Calculated properties

* low-temperature orthorhombic La<sub>2</sub>NiO<sub>4</sub>: HSE06 hybrid DFT magnetic moment per atom 0.00 μB per atom
* Na<sub>4</sub>NpO<sub>5</sub> (I4/m, no. 87): r2SCAN+U magnetic moment per atom 0.00 μB per atom
* Li2MnSiO4 (Pmn21): r2SCAN meta-GGA magnetic moment per atom 0.00 μB per atom
* Sr<sub>2</sub>CdBi<sub>2</sub> (Cmc2<sub>1</sub>, no. 36): r2SCAN+rVV10 magnetic moment per atom 0.00 μB per atom
* Nd<sub>3</sub>B<sub>2</sub>N<sub>4</sub> (Immm, no. 71): DFT (PBEsol) (remark: 4f moments left out) magnetic moment per atom 0.00 μB per atom
* LiCuIn<sub>2</sub>Te<sub>4</sub> (I-4, no. 82): HSE06+D3 magnetic moment per atom 0.00 μB per atom
* Y<sub>2</sub>Ti<sub>3</sub>O<sub>9</sub> (Pnma, no. 62): HSEsol magnetic moment per atom 0.00 μB per atom
* Au₈Br₈Cs₈I₁₅Os (Cm): r2SCAN+rVV10 magnetic moment per atom 0.00 μB per atom
* La<sub>8</sub>Ga<sub>2</sub>Ti<sub>2</sub>O<sub>19</sub> (Pm, no. 6): r2SCAN meta-GGA magnetic moment per atom 0.00 μB per atom
* Mn3FeS6 (P1): r2SCAN+rVV10 magnetic moment per atom 0.00 μB per atom
* Rb<sub>2</sub>Au<sub>3</sub> (Immm, no. 71): r2SCAN meta-GGA magnetic moment per atom 0.00 μB per atom
* Mg<sub>3</sub>Rh<sub>5</sub>B<sub>2</sub> (P4/mbm, no. 127): r2SCAN meta-GGA magnetic moment per atom 0.00 μB per atom
* LaNi3CuZn (P2/m): r2SCAN meta-GGA magnetic moment per atom 0.00 μB per atom
* InAl<sub>2</sub>N<sub>3</sub> (Cmc2<sub>1</sub>, no. 36): HSE06+D3 magnetic moment per atom 0.00 μB per atom
* CuGe<sub>2</sub>As<sub>3</sub> (Cc, no. 9): r2SCAN+rVV10 magnetic moment per atom 0.00 μB per atom
* ZrHg3 (Pm-3m): r2SCAN meta-GGA magnetic moment per atom 0.00 μB per atom
* quaternary Heusler MnCoNiSn (F-43m, no. 216): r2SCAN meta-GGA magnetic moment per atom 1.49 μB per atom [measured: saturation moment per atom 1.2 μB (5 K, magnetisation isotherm to 50 kOe)]
* La<sub>3</sub>Re<sub>2</sub>O<sub>9</sub> (P-1, no. 2): r2SCAN meta-GGA magnetic moment per atom 0.00 μB per atom
* Mg<sub>3</sub>Al<sub>14</sub>O<sub>24</sub> (Cm, no. 8): r2SCAN meta-GGA magnetic moment per atom 0.00 μB per atom
* SrLaAgS3 (C2/m): r2SCAN meta-GGA magnetic moment per atom 0.00 μB per atom
* Ba<sub>2</sub>PI (R-3m, no. 166): r2SCAN meta-GGA magnetic moment per atom 0.00 μB per atom
* SrPr<sub>2</sub>O<sub>4</sub> (Pnma, no. 62): r2SCAN meta-GGA (remark: 4f moments left out) magnetic moment per atom 0.00 μB per atom
* YTa(PO4)2(SeO4) (Cc): r2SCAN meta-GGA magnetic moment per atom 0.00 μB per atom
* Mg<sub>2</sub>SeS (P-4m2, no. 115): r2SCAN meta-GGA magnetic moment per atom 0.00 μB per atom
* zirconium tin carbide MAX phase: r2SCAN meta-GGA magnetic moment per atom 0.00 μB per atom
* Ag16Hg8Ge7TcO32 (P2): r2SCAN meta-GGA (remark: the magnetic order is undecided) magnetic moment per atom 0.02 μB per atom
* LaY<sub>3</sub>O<sub>6</sub> (Ia-3, no. 206): HSE06 hybrid DFT magnetic moment per atom 0.00 μB per atom
* TCNE (P2<sub>1</sub>/c, no. 14): r2SCAN+rVV10 magnetic moment per atom 0.00 μB per atom
* BiMnVO<sub>5</sub> (P-1, no. 2): r2SCAN meta-GGA magnetic moment per atom 0.00 μB per atom
* BiMgS2Br (C2/m): r2SCAN meta-GGA magnetic moment per atom 0.00 μB per atom
* Ni9InSb2 (P4/mmm): r2SCAN meta-GGA magnetic moment per atom 0.00 μB per atom
* Ni2AuSn4 (R-3m): r2SCAN meta-GGA magnetic moment per atom 0.00 μB per atom